{"compound": "zinc-blende GaAs", "space_group": "F-43m", "method": "HSE06", "theoretical minimum vertical band gap [eV]": 1.023, "experiment": "band gap = 1.35 eV (direct)"}
{"compound": "InAs", "space_group": "P6₃mc", "system": "at the lattice parameters of InSb", "method": "PBE", "avg. NN distance rNN [Å]": 2.864, "average distance from the As site to its 4 nearest neighbors [Å]": 2.870}
{"compound": "weberite-type Y₃TaO₇", "space_group": "C222₁", "method": "MACE-MPA-0 (machine-learned potential)", "average volume per atom [Å³ per atom]": 13.7, "experiment": "volume = 13.17 Å³/atom (diffraction)"}
{"compound": "LiSn₂Si₄", "space_group": "Amm2", "method": "PBE+D2", "remark": "doubtful: it includes the strain energy of another functional's geometry", "formation energy [eV per atom]": 0.14}
{"compound": "B1 PbTe", "method": "PBE", "average volume per atom [Å³ per atom]": 35.4, "experiment": "volume = 33.90 Å³/atom (diffraction)"}
{"compound": "ordered HgS₀.₅Se₀.₅", "space_group": "P3m1", "method": "WC", "remark": "doubtful", "c44 [GPa]": 10.02, "ν (Hill average)": 0.405, "polycrystalline longitudinal sound velocity [km s⁻¹]": 3.030, "isotropic aggregate VS [km s⁻¹]": 1.209, "Debye temperature from elastic constants [K]": 134.5}
{"compound": "matlockite (PbFCl)", "system": "[001] axis strained uniaxially by -4.5%", "method": "GW (G0W0@PBE)", "theoretical band gap [eV]": 4.85, "experiment": "unstrained PbFCl (P4/nmm): band gap = 5.2 eV (single crystal, reflection spectroscopy)"}
{"compound": "AgAu2", "space_group": "Cmcm", "system": "+1% biaxial strain in the (001) plane, other dimensions held", "method": "PBE", "theoretical band gap [eV]": 0.00}
{"compound": "W₅Mo₂", "space_group": "C2/m", "system": "-2.4% (010) biaxial strain, out-of-plane dimension fixed", "method": "EAM (force field)", "strain-induced change in total energy [meV atom⁻¹]": 41.77, "direction-averaged in-plane stress σip (positive for tension) [GPa]": -18.59}
{"compound": "ordered Mg₀.₈Zn₀.₂O", "space_group": "R3̄m", "method": "PBE", "bulk modulus [GPa]": 152}
{"compound": "ordered W₀.₅Mo₀.₅O₃", "space_group": "P4/mmm", "method": "PET-MAD-S 1.6 (machine-learned potential)", "remark": "without LO-TO splitting", "top zone-centre optical mode [1/cm]": 941}
{"compound": "alpha-Mg₃Bi₂", "method": "WC", "average volume per atom [Å³ per atom]": 27.6}
{"compound": "hcp Ag", "method": "PBE", "lowest zone-centre optic mode frequency (negative when imaginary) [1/cm]": 61.78}
{"compound": "CdSn5O6", "space_group": "Pm", "system": "at 2.5 GPa", "method": "r2SCAN+D3(BJ)", "D_calc [g/cm^3]": 7.052, "avg. NN distance rNN [Å]": 2.161, "average distance from the Cd site to its 3 nearest neighbors [Å]": 2.229}
{"compound": "Al₃PAs₂", "space_group": "Cmc2₁", "system": "[010] axis strained uniaxially by -1.5%", "method": "rSCAN", "CBM effective mass [m0]": 0.32}
{"compound": "In₂B₂P₃As", "space_group": "Pmm2", "system": "biaxial ε∥ = +0.75%, (100) plane", "method": "PBEsol", "electronic density of states near the Fermi level (within about 0.2 eV) [states/eV per atom]": 0.120, "strain-induced change in total energy [meV atom⁻¹]": 1.117, "direction-averaged in-plane stress σip (positive for tension) [GPa]": 1.237}
{"compound": "HfZrGe2O8", "space_group": "I-4m2", "method": "r2SCAN+rVV10", "formation energy [eV per atom]": -2.89}
{"compound": "WReS₄", "space_group": "R3m", "method": "PBE+D3(BJ)", "D_calc [g/cm^3]": 7.986, "avg. NN distance rNN [Å]": 2.401, "cell parameter a [Å]": 3.164, "unit-cell edge length c [Å]": 35.85, "average distance from the Re site to its 6 nearest neighbors [Å]": 2.393}
{"compound": "fcc Co", "method": "PBE", "c12 [GPa]": 164.6, "c44 [GPa]": 145.8, "largest on-site spin moment [Bohr magnetons]": 1.773, "ν (Hill average)": 0.284, "polycrystalline longitudinal sound velocity [km s⁻¹]": 6.202, "isotropic aggregate VS [km s⁻¹]": 3.405, "experiment": "C12 = 160 GPa (298 K), C44 = 92 GPa (298 K), Poisson's ratio = 0.337 (β (fcc), 298 K); Co (P63/mmc): longitudinal speed of sound = 5.73 km/s (polycrystal); Co (cubic close-packed (fcc), nanocrystalline, Fm-3m): ordered moment = 1.8 μB (film, 21.6 nm, for Co, 300 K, SQUID magnetometry); Co (hcp, P63/mmc): transverse speed of sound = 3037 m/s (polycrystal)"}
{"compound": "CaCu5-type LaCo5", "space_group": "P6/mmm", "system": "+1% biaxial strain in the (0001) plane", "method": "PBE", "average volume per atom [Å³ per atom]": 14.6, "experiment": "unstrained LaCo5 (P6/mmm): volume = 14.96 Å³/atom (diffraction)"}
{"compound": "TaNbW2S4Se4", "space_group": "P-6m2", "system": "+1.6% biaxial strain in the (0001) plane", "method": "WC", "remark": "doubtful: it includes the strain energy of another functional's geometry", "strain-induced change in total energy [meV atom⁻¹]": 4.068}
{"compound": "SnSi₅Ge₆", "space_group": "P3m1", "system": "biaxial ε∥ = +1.5%, (0001) plane", "method": "LDA", "theoretical band gap [eV]": 0.00}
{"compound": "MoSSe", "space_group": "P3̄m1", "method": "vdW-DF-cx", "formation energy [eV per atom]": -0.95}
{"compound": "Zn3O4", "space_group": "Fd-3m", "system": "+2.4% biaxial strain in the (111) plane", "method": "LDA", "electronic density of states near the Fermi level (within about 0.4 eV) [states/eV per atom]": 0.822}
{"compound": "ordered In₀.₇₅Ga₀.₂₅As", "space_group": "P4̄3m", "method": "HSE06", "theoretical minimum vertical band gap [eV]": 0.331, "experiment": "In0.75Ga0.25As (alloy, F-43m): band gap = 0.57 eV (12 K, band-to-band photoluminescence peak)"}
{"compound": "zincblende MgSe", "method": "PBE", "average volume per atom [Å³ per atom]": 27.0}
{"compound": "In₂GaN₂As", "space_group": "Imm2", "method": "MACE-MPA-0 (machine-learned potential)", "formation energy [eV per atom]": -0.06}
{"compound": "ZrSnSe₄", "space_group": "Cmmm", "system": "at 6 GPa", "method": "PBEsol", "average volume per atom [Å³ per atom]": 24.5}
{"compound": "ordered W₀.₇₅Mo₀.₂₅Se₂", "space_group": "Pmm2", "system": "biaxial ε∥ = +1.5%, (010) plane", "method": "vdW-DF", "direction-averaged hole mass mh (harmonic mean) [m0]": 0.756}
{"compound": "VWSi4", "space_group": "C2/m", "method": "SevenNet-0 (machine-learned potential)", "formation energy [eV per atom]": -0.43}
{"compound": "TiSnS₃Se", "space_group": "P3m1", "method": "PET-OMat-S+D3(BJ) (machine-learned potential)", "G_VRH [GPa]": 19.97, "Hill-averaged Young's modulus [GPa]": 51.15, "c11 [GPa]": 122.4, "c12 [GPa]": 38.31, "c13 [GPa]": 13.87, "c33 [GPa]": 38.03}
{"compound": "La₂Au₂MgSn", "space_group": "P3m1", "method": "PET-OMat-S (machine-learned potential)", "remark": "without LO-TO splitting", "top zone-centre optical mode [1/cm]": 236}